Q: What does GGA-PBEsol give for a (001)-oriented film of intermetallic In₂Sn (approximately 7 Å in thickness, {110}-oriented in the parent tetragonal frame, gallium in place of the outermost indium)?
A: The work function is 4.38 eV.

Task: estimate the GGA-PBE result for the (001) surface of intermetallic PtCu₄ (space group Immm) (19.7 Å slab).
Answer: work function 4.39 eV

Task: estimate the r²SCAN result for the (100) surface of Fe₆AlAsN₂ (space group I4̄2m) (5.2 Å slab) (remark: doubtful).
Answer: work function 4.11 eV

Q: What does LDA give for a freestanding sheet of VPtSSe₃ (space group Pm) (1 ML) (remark: doubtful)?
A: The work function is 4.87 eV.

Task: estimate the revPBE+D3(BJ) result for the (010) surface of intermetallic CuAl₂ (space group Cmmm) (11.6 Å slab).
Answer: work function 4.36 eV

Task: estimate the r2SCAN+D3(BJ) result for a freestanding sheet of MoPI (space group P6₃mc) (layer count 3) (remark: doubtful).
Answer: work function 3.35 eV

Q: What does rev-vdW-DF2 give for the (0001) surface of Tl3Pb (space group P63/mmc) (11.2 Å film)?
A: The work function is 3.95 eV.

Q: What does GGA-PBEsol give for the (010) surface of nickel silicide (NiSi) (space group Pmmn) (9.8 Å slab)?
A: The work function is 4.97 eV.
In the lab, NiSi (Pnma) shows a work function of 4.82 eV.

Q: What does r2SCAN+D3(BJ) give for a freestanding sheet of 1T-TaS₂ (1 ML)?
A: The work function is 5.11 eV.
Experiment gives TaS2 (P-3m1) a work function of 5.2 eV.

Q: What does r²SCAN give for the (100) surface of ThFe₂CSi (space group Cmcm) (7.7 Å slab) (remark: doubtful)?
A: The work function is 4.07 eV.

Task: estimate the GGA-PBEsol result for the (100) surface of MoWSi4 (space group Cmmm) (6.8 Å film).
Answer: work function 4.32 eV

Task: estimate the GGA-PBEsol result for a (100)-oriented film of NbAsP (slab thickness of about 8 Å, indexed in the ordered cell, As atoms nearest the surface replaced with Si).
Answer: work function 4.05 eV